At the PBEsol level, orthorhombic SrS3 (strontium trisulfide) in Aea2, no. 41 shows a volume of 24.0 Å³/atom. At the r2SCAN level, tetragonal Mg2TiAu3 in P4/mmm, no. 123 shows a volume of 17.3 Å³/atom. At the r2SCAN level, tetragonal ordered FeGe0.5Si0.5 in P4/mmm, no. 123 shows a volume of 10.9 Å³/atom. At the r2SCAN level, tetragonal Cs2VF4 in I4/mmm, no. 139 (remark: not the ground state) shows a volume of 19.1 Å³/atom. According to r2SCAN, orthorhombic Hf3ZrRh4Cu4Zn4 in I222, no. 23 has a volume of 14.9 Å³/atom. At the PBEsol level, Fe12GaSn in P2/m shows a volume of 11.9 Å³/atom. At the r2SCAN level, tetragonal Cu2InAlTe4 in I-42m, no. 121 shows a volume of 28.8 Å³/atom. According to SevenNet-0 (machine-learned potential), orthorhombic MnAu5Cu6 in Immm, no. 71 has a volume of 14.7 Å³/atom. At the r2SCAN level, monoclinic Cs4Pb4I9Br3 in Pm, no. 6 shows a volume of 44.8 Å³/atom. At the mBEEF level, tetragonal MgBePb2As4 in I-4, no. 82 shows a volume of 26.0 Å³/atom. According to r²SCAN+SOC, rhombohedral Sc3BiC in R-3m, no. 166 has a volume of 18.9 Å³/atom. At the PBEsol level, tetragonal BTO shows a volume of 12.7 Å³/atom. Experimentally, it has a volume of 12.81 Å³/atom (298 K, diffraction). According to PBEsol, rhombohedral Co2Cu5 in R-3m, no. 166 has a volume of 11.0 Å³/atom. According to r2SCAN, tetragonal NaLiInGaS4 in I-4, no. 82 has a volume of 23.5 Å³/atom. According to PET-MAD-S 1.6 (machine-learned potential), triclinic Ag4CdHgSn2S4Se4 in P1, no. 1 has a volume of 26.2 Å³/atom. At the r2SCAN level, RuO2 in P42/mnm shows a volume of 10.4 Å³/atom. In experiments on RuO2 (P42/mnm), the volume is 10.45 Å³/atom (diffraction). According to r²SCAN+D3(BJ), orthorhombic Sb2Se3 in Pnma has a volume of 27.6 Å³/atom. Experimentally, it has a volume of 27.09 Å³/atom (diffraction). At the r2SCAN level, monoclinic Sc5GeSe5 in C2/m, no. 12 shows a volume of 22.1 Å³/atom. At the MACE-MPA-0 (machine-learned potential) level, La8Co3Pd in R-3m shows a volume of 30.7 Å³/atom. At the PBEsol level, tetragonal perovskite cesium strontium chloride shows a volume of 34.1 Å³/atom. At the HSE06 level, rhombohedral Cs3K3TeS2Se3 in R3, no. 146 shows a volume of 41.0 Å³/atom. At the LDA level, cubic Ca2ScTaO6 in Fm-3m, no. 225 shows a volume of 12.3 Å³/atom. At the PBEsol level, tetragonal YGa6 in P4/nbm, no. 125 shows a volume of 18.4 Å³/atom. When YGa6 (P4/nbm) is measured, the volume is 19.07 Å³/atom (diffraction). According to r2SCAN, monoclinic In2Al6As6BiSb in Cm, no. 8 has a volume of 26.1 Å³/atom.